First-principles data

DFT (PBEsol) run on KLiTe [P4/nmm] finished: static dielectric constant = 8.4
DFT (PBEsol) run on WMo5N6 [C2/m], -1% axial strain in the [010] direction finished: volume = 9.8 Å³/atom
PBEsol0 run on Zn2SSe [P3m1] finished: calculated band gap = 3.26 eV
DFT (PBE) run on hexagonal tungstic oxide [P6/mmm], under an applied pressure of 6 GPa finished: calculated band gap = 0.44 eV; vs lab value: WO3 (hexagonal, P6/mmm): band gap = 2.74 eV (nanostructure, UV-vis diffuse reflectance)
DFT (r2SCAN) run on ZrN [P63/mmc], -1% biaxial strain in the (11-20) plane (remark: doubtful) finished: mean Fermi velocity = 4.727 10⁵ m/s
PET-OMAD-S (machine-learned potential) run on Ni2InBi [Pmm2], at 4 GPa finished: volume = 16.8 Å³/atom
DFT (PBE) run on PdPt3Ge2Si2 [Pm], -2.4% biaxial strain in the (001) plane finished: density of states within about 0.2 eV of the Fermi level = 0.285 states/eV per atom, energy relative to the unstrained cell = 12.99 meV/atom, mean in-plane stress, positive in tension = -5.250 GPa
DFT (r2SCAN) run on ordered Sr0.5Ca0.5HfO3 [P4/mmm] finished: calculated band gap = 4.33 eV
SevenNet-0 (machine-learned potential) run on La2FeAlO6 [P4/mmm] finished: lowest optical phonon at the zone centre (negative if imaginary) = 37.44 cm⁻¹
DFT (PBEsol) run on Ag3Y2In3 [P-6m2] finished: volume = 23.8 Å³/atom
DFT (r2SCAN) run on Pb3ZrSn2O9 [Cmmm] finished: volume = 13.9 Å³/atom
PBE+D3(BJ) run on AlB3N2P2 [P3m1] finished: density of states within about 0.2 eV of the Fermi level = 0.158 states/eV per atom
DFT (LDA) run on MnFe3 [C2/m], +0.75% axial strain in the [100] direction finished: lattice constant a = 8.013 Å, lattice constant b = 2.395 Å, lattice constant c = 4.143 Å, density = 9.445 g/cm³, mean distance to the nearest neighbour = 2.391 Å, shortest distance from Fe to its first shell of neighbours = 2.388 Å
DFT (LDA) run on YNbCoAu [Amm2], -1.5% uniaxial strain along [001] finished: calculated band gap = 0.00 eV
SevenNet-l3i5 (machine-learned potential) run on TaW3Si8 [Pmmm], (001) plane strained biaxially by +1% finished: energy relative to the unstrained cell = 3.612 meV/atom, mean in-plane stress, positive in tension = 4.110 GPa
PET-OMat-S (machine-learned potential) run on ordered In0.25Ga0.75As0.5Sb0.5 [Amm2], (010) plane strained biaxially by +3% finished: volume = 29.7 Å³/atom